Calculated properties

Q: What does WC give for CdCo<sub>3</sub>N (Pm-3m)?
A: The magnetic moment per atom is 0.6 μB per atom.

Q: What does optB88-vdW give for AlCoAu<sub>2</sub> (P3m1) (under 2.5 GPa)?
A: The magnetic moment per atom is 0.3 μB per atom.

Q: What does DFT-r2SCAN give for ZnNi<sub>9</sub>Co<sub>2</sub>O<sub>16</sub> (P-4m2)?
A: The magnetic moment per atom is 0.0 μB per atom.

Q: What does DFT-PBE give for Mn<sub>2</sub>STe (R-3m) (with the lattice vectors of Cd<sub>2</sub>STe)?
A: The magnetic moment per atom is 2.4 μB per atom.

Q: What does DFT-r2SCAN give for AgCo (R-3m)?
A: The magnetic moment per atom is 0.9 μB per atom.

Q: What does DFT-HSE06 give for VZrN<sub>2</sub> (Pmm2)?
A: The magnetic moment per atom is 0.3 μB per atom.

Q: What does DFT-PBEsol give for FeGe<sub>2</sub> (Fmmm) (under 10 GPa)?
A: The magnetic moment per atom is 0.0 μB per atom.

Task: estimate the DFT (LDA) result for L10 FeNi (+1.5% [001] uniaxial strain).
Answer: magnetic moment per atom 1.6 μB per atom
In the lab, unstrained Fe0.5Ni0.5 (alloy, Fm-3m) shows a saturation moment per atom of 1.65 μB (magnetisation).

Q: What does DFT-PBEsol give for GdN (Fm-3m) (-4.5% biaxial strain in (001), no Poisson relaxation)?
A: The magnetic moment per atom is 3.5 μB per atom.
Measurements on unstrained GdN (Fm-3m) find a saturation moment per atom of 3.5 μB.

Task: estimate the TPSS result for Fe2CoPt (Pmmm).
Answer: magnetic moment per atom 1.8 μB per atom

Task: estimate the DFT-PBEsol result for NiHgO4 (Amm2).
Answer: magnetic moment per atom 0.0 μB per atom

Q: What does DFT-PBEsol give for MoTa<sub>3</sub>O<sub>8</sub> (Immm) (under 20 GPa)?
A: The magnetic moment per atom is 0.1 μB per atom.